Simulation summary

Calculations on the (1 0 1) tetragonal MnFe2Ni3 surface (P4/mmm, tetragonal) (9.5 Å film) with DFT-LDA yield a net magnetic moment of 1.47 μB/atom.
Calculations on the neutral Sb_i defect in trigonal InSbCl6 (P312, trigonal) (24-atom cell) with DFT-LDA (remark: doubtful) yield a net spin moment of the cell of 0.333 μB and a largest spin moment on one atom of 0.121 μB.
Calculations on tetragonal LaZnRhGe2 (I-4m2, tetragonal) with GGA-PBEsol yield a bulk modulus of 113 GPa.
Calculations on the neutral Co_Ni defect in hexagonal LaCoNi (P-6m2, hexagonal) (24-atom cell, from the pure elements) with r²SCAN (remark: doubtful: it includes the strain energy of another functional's geometry) yield a formation energy of 0.13 eV.
With GGA-PBEsol, we obtain for the As_Ge defect (site 5 of 6) in triclinic Sn5Ge6Si5 (P1, triclinic) (1 in 12) a substitution energy of 0.28 eV.
Calculations on the Mg_Cu defect in tetragonal copper aluminate (I4_1/amd, tetragonal) (1 in 4) with PBEsol+DMFT yield a largest lasting moment of a d shell in the paramagnet of 0.946 μB and a largest instantaneous moment of a d shell of 0.975 μB.
With r²SCAN, we obtain for the Os_Fe defect in ε-iron monosilicide (P2_13, cubic) (1 in 16) a lattice constant a of 4.430 Å, a mean distance from the doped site to its 13 nearest neighbours of 2.580 Å and a change in volume per atom of 1.845 %.
Calculations on the neutral Va_Pd defect (site 3 of 5) in tetragonal Pd12CuSn3 (P4/mmm, tetragonal) (32-atom cell) with r²SCAN yield a mean outward shift of the defect site's first shell of neighbours of -0.043 Å and a largest shift of a host atom of 0.073 Å.
With GGA-PBEsol, we obtain for the Sn_Hf defect (13-fold site) in tetragonal Hf5Te4 (I4/m, tetragonal) (1 in 15) a substitution energy of 1.93 eV.
With MS-PBEl, we obtain for the In_Ge defect in monoclinic Na2GeHfSe4 (P2/m, monoclinic) (1 in 4) (remark: doubtful) a net spin moment of the cell of 0.333 μB and a largest spin moment on one atom of 0.062 μB.
With r²SCAN, we obtain for SrBi2O6 (P-31m) a lattice constant a of 5.586 Å, a lattice constant c of 5.366 Å, a density of 6.889 g/cm³, a mean distance to the nearest neighbour of 2.168 Å and a mean distance from Sr to its 6 nearest neighbours of 2.565 Å. In the lab, it shows a = 5.541, c = 5.34 Å (diffraction).
With GGA-PBEsol, we obtain for the Pd_Rh defect in cubic PuRh2 (Fd-3m, cubic) (1 in 16) a density of states within about 0.4 eV of the Fermi level of 2.210 states/eV per atom, a spin polarisation near the Fermi level of 76.32 %, a net spin moment of the cell of 38.72 μB and a largest spin moment on one atom of 4.802 μB.